DFT results

Hf2FeIn (space group P4/mmm); DFT (PBEsol); formation energy from the elements -0.24 eV per atom
BaSr3CaZn (space group I4/mmm); DFT (r2SCAN); formation energy from the elements -0.05 eV per atom
Ag6Al (space group I4/mmm); DFT (LDA) (remark: doubtful: it includes the strain energy of another functional's geometry); formation energy from the elements -0.03 eV per atom
MoVS3Se (space group Pm), sheet, 1 layer; r2SCAN+D3(BJ); formation energy from the elements -0.88 eV per atom
Ni10AlGaAs2 (space group I4/mmm); MACE-MPA-0 (machine-learned potential); formation energy from the elements -0.32 eV per atom
MgCuAs (space group P63mc); PET-OMat-S (machine-learned potential); formation energy from the elements -0.32 eV per atom
RuNi2Cu2 (space group R-3m); PET-OMat-S (machine-learned potential); formation energy from the elements 0.08 eV per atom
Ir2P3N (space group P2_1); DFT (PBEsol); formation energy from the elements -0.38 eV per atom
Bi3InSb2Te9 (space group Cm); r2SCAN+D3(BJ); formation energy from the elements -0.24 eV per atom
SrRuPb2O6 (space group P2_1/c); vdW-DF-cx (remark: doubtful: it includes the strain energy of another functional's geometry); formation energy from the elements -1.61 eV per atom
YAuAl (space group Pnma); r2SCAN+rVV10 (remark: doubtful: it includes the strain energy of another functional's geometry); formation energy from the elements -0.90 eV per atom
La3Pd (space group Pnma); rev-vdW-DF2 (remark: doubtful: it includes the strain energy of another functional's geometry); formation energy from the elements -0.41 eV per atom
YHfSb (space group P4/nmm); DFT (PBEsol); formation energy from the elements -0.81 eV per atom
MoO3 (space group P4/nmm); DFT (r2SCAN); formation energy from the elements -2.09 eV per atom [experiment: MoO3 (Pnma): formation enthalpy -745.3 kJ/mol (298 K, Kubaschewski thermochemical tables)]
Zr6RuSe2 (space group P-62m); DFT (PBEsol); formation energy from the elements -0.78 eV per atom
Gd2CoAl4Ge2 (space group I4/mmm); vdW-DF2 (remark: doubtful: it includes the strain energy of another functional's geometry); formation energy from the elements -0.56 eV per atom